Formula & Space group & System & Method & Remark & Result & measured \\
\hline
Nb4C3N & P-6m2 & W(Nb) (next to 6 C), with 12.5% tungsten & DFT (PBE) & - & density of states within about 0.4 eV of the Fermi level 0.595 states/eV per atom & - \\
orthorhombic manganese monophosphide & - & - & MS2 & - & density of states within about 0.2 eV of the Fermi level 0.441 states/eV per atom; spin polarisation near the Fermi level -53.61 %; largest spin moment on one atom 1.571 μB & ordered moment 1.3 μB (for Mn) \\
GaInTe2 & - & neutral V(In) in a sheet, 36-atom cell, μi = μi(pure element) & DFT (PBE) & doubtful: it includes the strain energy of another functional's geometry & formation energy 2.38 eV & - \\
RhAl3 & P4/mmm & (110) surface, 6.1 Å film & DFT (PBE) & - & work function 4.50 eV & - \\
AgLi & P4/mmm & - & DFT (LDA) & doubtful: the cell and its end members may not have kept one structure & energy of mixing from Li and Ag in the Fm-3m structure -228.6 meV/atom & - \\
Cd3SeS2 & Imm2 & (100)-oriented surface, 6.3-Å-thick slab & DFT (r2SCAN) & - & mean distance to the nearest neighbour 2.508 Å; distance between the film's outermost nuclei 4.654 Å; shortest distance between two atoms 2.461 Å & - \\
epsilon-InAu3 & - & - & SevenNet-0 (machine-learned potential) & doubtful: it relaxed to a cell whose proportions differ from the given one's by over 8% & volume 19.1 Å³/atom & volume 17.98 Å³/atom (diffraction) \\
C15 W2Hf & - & neutral V(W), supercell of 24 atoms & DFT (PBEsol) & - & mean outward shift of the defect site's first shell of neighbours -0.093 Å; largest shift of a host atom 0.096 Å & - \\
fluorite-type CuAl2 & - & - & DFT (LDA) & - & density of states within about 0.4 eV of the Fermi level 0.280 states/eV per atom & - \\
Y2ScAlN4 & I4/mmm & - & DFT (PBEsol) & - & hole mass (harmonic mean over directions) 0.353 m_e & - \\
WNbSe2Te2 & P3m1 & neutral Te(Nb), 24-atom cell, μi = μi(pure element) & PET-OMat-S (machine-learned potential) & doubtful: it includes the strain energy of another functional's geometry & formation energy 3.54 eV & - \\
Sn2MgO3 & C2/m & free-standing 2D crystal, 2-layer slab & PBE+D3(BJ) & - & electron affinity 3.12 eV & - \\
tetragonal rutile vanadium(IV) oxide & - & (100)-oriented surface, 11.4-Å-thick slab & DFT (LDA) & doubtful: it includes the strain energy of another functional's geometry & surface energy 0.95 J/m2 & - \\
α-cristobalite silicon(IV) oxide & P41212 & (100)-oriented surface, 7.6-Å-thick slab & PBE0@PBE & - & calculated smallest direct gap 8.285 eV & bulk SiO2 (P42/mnm): optical gap 8.75 eV (single crystal, 290 K, optical absorption threshold) \\
MgSiO3 (magnesium metasilicate) & R32 & neutral V(Mg), 40-atom cell, μi = μi(pure element) & DFT (PBEsol) & doubtful: it includes the strain energy of another functional's geometry & formation energy 7.96 eV & - \\
BaCoNiAs2 & I-4m2 & - & DFT (PBEsol) & - & net magnetic moment 0.19 μB/atom & - \\
CuNi4Co & Cm & - & DFT (PBE) & - & formation energy 0.04 eV/atom & - \\
Ga7InAs7Se & P1 & pair in the far arrangement & DFT (PBEsol) & - & lattice constant a 7.715 Å; lattice constant b 8.322 Å; lattice constant c 12.45 Å; shortest distance between the two Se atoms 5.467 Å & - \\
AgBiO3 (silver bismuthate) & R-3 & - & PW91 & - & calculated band gap 0.00 eV & optical gap 0.8 eV (diffuse reflectance) \\
Janus PtSSe & - & free-standing 2D crystal, 4-layer slab & DFT (PBEsol) & doubtful & density of states within about 0.2 eV of the Fermi level 0.173 states/eV per atom & - \\
SnAuCu & I4/mmm & (001)-oriented surface, 12.8-Å-thick slab & PET-OMat-S (machine-learned potential) & - & surface energy 0.63 J/m2 & - \\
Ge3N4 (trigermanium tetranitride) & I-43d & Ga(Ge), substituted fraction x = 1/12 & DFT (LDA) & doubtful: it includes the strain energy of another functional's geometry & substitution energy 0.78 eV & - \\
PtSrAs & P63/mmc & - & DFT (PBE) & - & density of states within about 0.4 eV of the Fermi level 0.547 states/eV per atom & - \\
NiCoSi4 & R-3m & (11-20)-oriented surface, 5.7-Å-thick slab & MACE-MPA-0 (machine-learned potential) & - & surface energy 1.40 J/m2 & - \\
Sn2Ge3SiN8 & Pm & - & HSEsol & - & calculated widest gap near the Fermi level 2.496 eV; calculated gap between filled and empty levels 2.496 eV & - \\
rutile (titanium(IV) oxide) & - & (101)-oriented surface, 7.5-Å-thick slab & DFT (PBE) & - & mean distance to the nearest neighbour 1.860 Å; distance between the film's outermost nuclei 6.377 Å; shortest distance between two atoms 1.786 Å & - \\
VNbC & P3m1 & - & DFT (PBE) & - & density of states within about 0.4 eV of the Fermi level 0.609 states/eV per atom & - \\
GaTeCl & Pnnm & sheet, 2 layers & DFT (LDA) & - & calculated smallest direct gap 2.271 eV & - \\
Pt5Co3GeSi7 & Pm & - & MACE-MPA-0 (machine-learned potential) & - & bulk modulus 183 GPa & - \\
Na4H3F & Pm-3m & - & PET-MAD-S 1.6 (machine-learned potential) & - & volume 13.0 Å³/atom & - \\
BiSbS3 & P21/m & free-standing 2D crystal, 1 layer thick & optB88-vdW & - & ionization energy 6.36 eV & - \\
Zr4HfN5 & I4/m & O(N) (next to 2 Hf and 4 Zr), substituted fraction x = 1/20 & DFT (PBE) & - & substitution energy -1.31 eV & - \\